Calculated properties

[LDA] (100) SnAg surface (I4/m), 5.3 Å thick film (remark: doubtful): DOS within ~0.2 eV of EF = 0.519 states/eV per atom
[TASK] Li3PSO3 (Cm): electron effective mass = 0.69 m_e
[PBEsol] 3R-AlCuO2, Hg_Al defect, substituted fraction x = 1/7: energy of substitution = 8.65 eV
[HSE06+D3(BJ)] GaInSe3 (Cmc2_1), two-dimensional structure, 1L: calculated Eg^dir = 2.232 eV, directionally averaged hole effective mass (harmonic mean) = 0.511 m_e
[BEEF-vdW] AlSc2YC (P4/mmm), neutral Vac_Y defect, 30-atom simulation cell: DOS within ~0.4 eV of EF = 0.593 states/eV per atom
[r2SCAN] B2 RuV, In_V defect, 12.5% In-doped: DOS within ~0.4 eV of EF = 0.918 states/eV per atom, degree of spin polarisation around EF = 59.19 %, cell spin magnetic moment = 5.31 μ_B, maximum atom-resolved spin moment = 1.103 μ_B
[HSE06] CaSnSeO6 (P312): calculated energy band gap = 4.17 eV
[DD-RSH-CAM] wolframite-type ScNbO4 (P2/c), Ca substituting for Sc, 1 in 4: calculated largest Eg near the Fermi energy = 4.195 eV, calculated gap between the highest occupied and lowest unoccupied levels = 1.499 eV, cell spin magnetic moment = 1 μ_B, maximum atom-resolved spin moment = 0.484 μ_B; vs observed: undoped ScNbO4 (monoclinic wolframite-type, P2/c): band gap = 4.8 eV (powder, UV-vis diffuse reflectance)
[TM] Au5Sb3 (Pmm2), neutral Au_Sb defect (site 3 of 3), 32-atom simulation cell, Au-rich chemical potentials (remark: doubtful: it includes the strain energy of another functional's geometry): formation energy E_f = 0.71 eV
[PBEsol] Ru2SrGe2 (I4/mmm), As_Ge defect, substituted fraction x = 1/10: DOS within ~0.4 eV of EF = 0.519 states/eV per atom
[r2SCAN] Al3Ag2 (R-3m), neutral Xe_i defect, 35-atom simulation cell, Al-rich chemical potentials: formation energy E_f = 8.70 eV
[PET-MAD-S 1.6 (machine-learned potential)] Sn2Pd6Si (P-62m) (remark: without LO-TO splitting): highest optical phonon frequency at Γ = 356 cm⁻¹
[r2SCAN] Al3PdRh2Zr3 (P-62m): stiffness matrix element C33 = 162.9 GPa, stiffness matrix element C44 = 83.99 GPa, Poisson's ratio from the Hill-averaged bulk and shear moduli = 0.354, polycrystalline longitudinal sound velocity = 5.582 km/s, polycrystalline transverse sound velocity = 2.655 km/s, Debye temperature ΘD from the average sound velocity = 343.7 K
[HSE06] CaPdAuAg (I-4m2), (100) surface, 4.2 Å film (remark: doubtful: it includes the strain energy of another functional's geometry): γ_surf = 0.78 J/m2
[r2SCAN+SOC] MoRh4Pt4 (I4/mmm), neutral Rh-on-Pt antisite, 27-atom cell, from the pure elements (remark: doubtful: it includes the strain energy of another functional's geometry): formation energy E_f = 0.01 eV
[HSE06] Ga6PAs2Sb3 (P1), neutral Ga vacancy (site 2 of 6), 24-atom cell, from the pure elements (remark: doubtful: it includes the strain energy of another functional's geometry): formation energy E_f = 2.69 eV
[optPBE-vdW] Hf4CoAg (P4/mmm), Cu substituting for Ag, 1 in 4: DOS within ~0.4 eV of EF = 0.713 states/eV per atom, degree of spin polarisation around EF = -6.27 %, cell spin magnetic moment = 2.018 μ_B, maximum atom-resolved spin moment = 0.639 μ_B
[BLYP+U] GdRu4Sn6 (I-42m), Sb substituting for Sn (site 1 of 2), 16.7% Sb (remark: doubtful: the average over energy may be far from the value at the Fermi level itself, and can even change the other way): DOS within ~0.4 eV of EF = 0.258 states/eV per atom
[HSE06] BiPdS (P2_13), Cl_S defect, substituted fraction x = 1/8: DOS within ~0.4 eV of EF = 0.244 states/eV per atom
[PET-OMat-S (machine-learned potential)] alpha-PbO2-type SnO2, Ag_Sn defect, substituted fraction x = 1/8: energy of substitution = 6.61 eV
[HSE06] Sc3SnO (P4/mbm), (100) surface, 9.2 Å film: calculated energy band gap = 0.00 eV
[r2SCAN+rVV10] B20 CoSi, Ag_Si defect, 3.12% Ag-doped (remark: doubtful: the moment doesn't fit the electron count, so bands are partly filled on this k-mesh): cell spin magnetic moment = 3.942 μ_B, maximum atom-resolved spin moment = 0.710 μ_B
[PBEsol] BiPtBaO6 (P312), neutral Pt_i defect, 27-atom cell, chemical potentials of the pure elements: formation energy E_f = -1.25 eV
[PBEsol] CuAg4 (Cmcm): volume per atom = 15.7 Å3/atom
[r2SCAN] (100) Cd2SrGe2 surface (I4/mmm), 4.5 Å thick film: electron work function = 3.32 eV
[PBEsol] Y6Ge3Se2Te (C2/m), neutral Se vacancy, 36-atom cell, from the pure elements: formation energy E_f = 4.54 eV
[HSE06] Hf2Nb3C2N3 (C2/m), (100) surface, 9.2 Å film: electron work function = 4.50 eV
[LDA] (100) GaTi3C surface (P4/mbm), 11.6 Å thick film (remark: doubtful: it includes the strain energy of another functional's geometry): γ_surf = 2.62 J/m2
[HSEsol] ZnEuSbF, (100)-oriented slab, approximately 8 Å thick, with Bi on the outermost Sb sites: net spin moment = 1.75 μB per atom
[PBEsol] Ti4Nb4Si5Ge3 (Pm): DOS within ~0.4 eV of EF = 0.551 states/eV per atom
[r2SCAN] CoBaTe2O8 (C2/m): volume per atom = 16.2 Å3/atom
[HSE06] NpAs2 (P4/nmm): net spin moment = 1.02 μB per atom